Simulation summary

At the PBEsol level, Mg$_5$O$_8$Zn$_3$ (Pm) shows a theoretical widest DOS gap near the Fermi level E$_F$ of 2.565 eV and a theoretical energy of the lowest unoccupied state relative to the highest occupied state of 2.565 eV.

At the DD-RSH-CAM level, wurtzite CdSe (P63mc) shows a theoretical widest DOS gap near the Fermi level E$_F$ of 1.997 eV and a theoretical energy of the lowest unoccupied state relative to the highest occupied state of 1.997 eV. In experiments on it, the band gap is 1.75 eV (298 K).

According to revM11, Ga substituting for In (site 2 of 2) in In2Al3PAs4 (R3m) (1 in 8) has a theoretical widest DOS gap near the Fermi level E$_F$ of 5.892 eV and a theoretical energy of the lowest unoccupied state relative to the highest occupied state of 5.892 eV.

According to DD-r2SCANH, As substituting for Bi in K2Ca2SbBi (P4mm) (1 in 4) has a theoretical widest DOS gap near the Fermi level E$_F$ of 2.396 eV and a theoretical energy of the lowest unoccupied state relative to the highest occupied state of 2.396 eV.

According to HSE06, Mn on the Cu site (Mn$_{\mathrm{Cu}}$) (site 2 of 2) in enargite-type copper selenophosphate (1 out of 12) (remark: doubtful: the result may owe much to the strain of another method's geometry) has a theoretical widest DOS gap near the Fermi level E$_F$ of 0.495 eV and a theoretical energy of the lowest unoccupied state relative to the highest occupied state of 0.495 eV. When undoped Cu3PSe4 (Pmn21) is measured, the band gap is 1.35 eV (optical band gap).

According to r2SCAN, Cd8AlZn15S24 (P3m1) (remark: doubtful: the moment doesn't fit the electron count, so bands are partly filled on this k-mesh) has a theoretical widest DOS gap near the Fermi level E$_F$ of 1.871 eV and a theoretical energy of the lowest unoccupied state relative to the highest occupied state of 0.000 eV.

According to r2SCAN, Pb on the Au site (Pb$_{\mathrm{Au}}$) in AuK$_2$P (Cmcm) (1 out of 8) has a theoretical widest DOS gap near the Fermi level E$_F$ of 0.345 eV and a theoretical energy of the lowest unoccupied state relative to the highest occupied state of 0.000 eV.

According to B3PW91, Te on the Se site (Te$_{\mathrm{Se}}$) (next to 1 Cd and 3 Hg) in Cd$_7$HgS$_6$Se$_2$ (P3m1) (1 out of 6) has a theoretical widest DOS gap near the Fermi level E$_F$ of 1.283 eV and a theoretical energy of the lowest unoccupied state relative to the highest occupied state of 1.283 eV.

At the HSE06 level, P on the Te site (P$_{\mathrm{Te}}$) (5-fold site) in Na$_2$PtTe$_2$ (Cmc2$_1$) (1 out of 12) shows a theoretical widest DOS gap near the Fermi level E$_F$ of 0.734 eV, a theoretical energy of the lowest unoccupied state relative to the highest occupied state of 0.734 eV, a net μ$_{spin}$ per cell of 1 μ_B and a largest atomic spin magnetic moment of 0.247 μ_B.

According to rSCAN, Pd on the Si site (Pd$_{\mathrm{Si}}$) (site 2 of 4) in silicon(IV) oxide (P1) (1 out of 8) has a theoretical widest DOS gap near the Fermi level E$_F$ of 3.205 eV and a theoretical energy of the lowest unoccupied state relative to the highest occupied state of 0.881 eV. Measurements on undoped SiO2 (quartz, P3121) find a band gap of 9.0 eV (approximate).

At the r2SCAN+rVV10 level, In on the Pb site (In$_{\mathrm{Pb}}$) in PbRb$_2$Te$_2$ (Ibam) (1 out of 6) shows a theoretical widest DOS gap near the Fermi level E$_F$ of 0.719 eV and a theoretical energy of the lowest unoccupied state relative to the highest occupied state of 0.261 eV.

According to HSE06, P on the S site (P$_{\mathrm{S}}$) (site 3 of 4) in Cd$_6$S$_4$Se$_3$Zn (R3m) (1 out of 12) has a theoretical widest DOS gap near the Fermi level E$_F$ of 1.476 eV and a theoretical energy of the lowest unoccupied state relative to the highest occupied state of 0.000 eV.

At the HSE06 level, Nb on the Ge site (Nb$_{\mathrm{Ge}}$) in strontium orthogermanate (P2$_1$/c) (1 out of 4) shows a theoretical widest DOS gap near the Fermi level E$_F$ of 3.529 eV, a theoretical energy of the lowest unoccupied state relative to the highest occupied state of 1.448 eV, a net μ$_{spin}$ per cell of 1 μ_B and a largest atomic spin magnetic moment of 0.663 μ_B.

At the HSE06 level, Na2CdSnO4 (P2/m) shows a theoretical widest DOS gap near the Fermi level E$_F$ of 2.812 eV and a theoretical energy of the lowest unoccupied state relative to the highest occupied state of 2.812 eV.

At the HSE06 level, CSi$_7$ (I$\bar{4}$2m) shows a theoretical widest DOS gap near the Fermi level E$_F$ of 1.017 eV and a theoretical energy of the lowest unoccupied state relative to the highest occupied state of 1.017 eV.

According to HSE06, the neutral Ca vacancy (V$_{\mathrm{Ca}}$) (14-fold site) in anti-K2NiF4-type Bi$_2$Ca$_4$O (35-atom supercell) has a theoretical widest DOS gap near the Fermi level E$_F$ of 1.340 eV and a theoretical energy of the lowest unoccupied state relative to the highest occupied state of 0.000 eV.

At the TM level, Cu on the Be site (Cu$_{\mathrm{Be}}$) (site 2 of 2) in beryllium diphosphide (C2/c) (1 out of 8) shows a theoretical widest DOS gap near the Fermi level E$_F$ of 0.451 eV and a theoretical energy of the lowest unoccupied state relative to the highest occupied state of 0.000 eV.

At the HSE06 level, the neutral Ga vacancy (V$_{\mathrm{Ga}}$) (site 2 of 4) in Ga$_7$InP$_8$ (Amm2) (32-atom supercell) shows a theoretical widest DOS gap near the Fermi level E$_F$ of 1.687 eV and a theoretical energy of the lowest unoccupied state relative to the highest occupied state of 0.000 eV.

At the HSE06 level, In on the Hg site (In$_{\mathrm{Hg}}$) in wurtzite-stannite Cu$_2$HgS$_4$Si (1 out of 4) shows a theoretical widest DOS gap near the Fermi level E$_F$ of 1.186 eV and a theoretical energy of the lowest unoccupied state relative to the highest occupied state of 0.000 eV.

At the PBEsol level, Ca on the Ba site (Ca$_{\mathrm{Ba}}$) (8-fold site) in Ba$_2$O$_5$Zr$_2$ (P4/mmm) (1 out of 8) shows a theoretical widest DOS gap near the Fermi level E$_F$ of 2.008 eV.

According to TPSSh, W on the Mo site (W$_{\mathrm{Mo}}$) in CoGaMo (F$\bar{4}$3m) (1 out of 8) has a theoretical widest DOS gap near the Fermi level E$_F$ of 0.316 eV and a theoretical energy of the lowest unoccupied state relative to the highest occupied state of 0.316 eV.

According to PBEsol, Se substituting for Cl (1-fold site) in K4Ru2OCl10 (I4/mmm) (1 in 20) (remark: doubtful) has a theoretical widest DOS gap near the Fermi level E$_F$ of 0.241 eV.

At the HSE06 level, BS$_{18}$Zn$_{17}$ (R3m) shows a theoretical widest DOS gap near the Fermi level E$_F$ of 3.226 eV and a theoretical energy of the lowest unoccupied state relative to the highest occupied state of 0.000 eV.

According to HSE06, Ga on the Cd site (Ga$_{\mathrm{Cd}}$) (next to 4 Te) in Cd$_2$S$_2$Te$_3$Zn$_3$ (Cm) (1 out of 6) has a theoretical widest DOS gap near the Fermi level E$_F$ of 0.867 eV and a theoretical energy of the lowest unoccupied state relative to the highest occupied state of 0.000 eV.